Calculated properties

lithium ytterbium sulfide (R-3m) / hybrid DFT (HSE06) / CBM effective mass 0.42 m_0
Ca3SiO (Pnma), -1.5% uniaxial strain along [100] / hybrid DFT (HSE06) / calculated E_g (direct) 0.610 eV / strain energy per atom 1.965 meV per atom / axial stress under uniaxial loading (tensile positive) -1.950 GPa; vs observed: unstrained Ca3SiO (Pnma): band gap = 0.87 eV (powder, diffuse reflectance)
Ni3PtCu3 (R3m) / EAM (force field) / incompressibility 146 GPa
ZrTiIr4Cu2 (P4/mmm), +1% biaxial strain in the (100) plane / DFT-PBEsol / volume per atom 14.3 Å^3/atom
Y4PdAl3 (Pmm2) / DFT-PBEsol / volume per atom 23.4 Å^3/atom
β-indium(II) selenide, +2.25% shear strain between [11-20] and [1-100] / B3LYP / calculated E_g (direct) 1.529 eV; vs observed: InSe (P63/mmc): band gap = 1.34 eV (as the energy of the lowest free exciton, at 17 K, by optical absorption, on a single crystal)
pyrite-type GeN2 (Pa-3), +1% biaxial strain in the (001) plane / DFT (r2SCAN) / ρ 6.410 g/cm³ / average nearest-neighbor distance 1.641 Å / minimum distance from N to its nearest neighbors 1.459 Å / distance from nitrogen to the furthest atom in its first coordination sphere 1.459 Å / strain perpendicular to the (001) plane -0.465 %
TaRuFeTl (F-43m) / N12 / ΔE_f 0.10 eV/atom
Pt3CuAl3 (R3m) / DFT (r2SCAN) / volume per atom 14.7 Å^3/atom
Co2CuIn2 (I4/mmm) / vdW-DF-cx+SOC / net magnetization 0.59 μB/atom
cubic Laves phase YNi2 / SevenNet-l3i5 (machine-learned potential) / volume per atom 15.4 Å^3/atom; vs observed: volume = 15.26 Å³/atom (diffraction)
NiS2F2 (C2/m) / r2SCAN+rVV10 / near-Fermi-level density of states (DOS, window half-width ≈ 0.2 eV) 0.435 states/eV per atom / DOS spin polarization near E_F -47.91 % / largest local spin magnetic moment μ_spin 1.693 Bohr magnetons
Zn3Al4Ga (R-3m) / DFT-PBEsol / near-Fermi-level density of states (DOS, window half-width ≈ 0.2 eV) 0.348 states/eV per atom
W2Mo2Se3Te5 (Cm), at 2 GPa / r2SCAN+rVV10 / volume per atom 22.8 Å^3/atom
UCuP2 (P4/nmm) / DFT (LDA) / near-Fermi-level density of states (DOS, window half-width ≈ 0.2 eV) 1.564 states/eV per atom / DOS spin polarization near E_F 69.10 % / largest local spin magnetic moment μ_spin 1.566 Bohr magnetons
TaZn3 (P-6m2) / hybrid DFT (HSE06) (remark: without LO-TO splitting) / highest Γ-point phonon frequency 218 cm⁻¹
CrMnF6 (R-3), on the lattice of CrNiF6 / DFT (r2SCAN) / average nearest-neighbor distance 1.903 Å / average distance from the Mn site to its 6 nearest neighbors 1.916 Å
hexalithium uranate (R-3m) / PBEsol+U+SOC / volume per atom 11.4 Å^3/atom; vs observed: volume = 11.35 Å³/atom (diffraction)
MgAlInGeO6 (R3) / DFT (r2SCAN) / calculated band gap E_g 3.84 eV
LaPtGaO6 (P312) / DFT (r2SCAN) / calculated band gap E_g 0.00 eV
MoNi9As2 (P4/mmm), on the lattice of MoNi9Sb2 / DFT-PBEsol / near-Fermi-level density of states (DOS, window half-width ≈ 0.4 eV) 1.099 states/eV per atom / DOS spin polarization near E_F -1.76 % / largest local spin magnetic moment μ_spin 0.203 Bohr magnetons
FeSbTe (P21/c), +2.25% uniaxial strain along [100] / hybrid DFT (HSE06) / calculated E_g (direct) 0.978 eV / orientationally averaged effective hole mass (harmonic average) 0.441 m_0 / strain energy per atom 6.171 meV per atom / axial stress under uniaxial loading (tensile positive) 4.432 GPa
Mo2ZrTiSi4 (Pm) / DFT-PBEsol / volume per atom 14.8 Å^3/atom
TiSnPtTe6 (Cm) / r2SCAN+rVV10 / lattice parameter along the a axis 15.11 Å / unit-cell edge length b 3.997 Å / c-axis lattice parameter 9.093 Å / ρ 7.101 g/cm³ / average nearest-neighbor distance 2.754 Å / β angle of the conventional unit cell 106.3 deg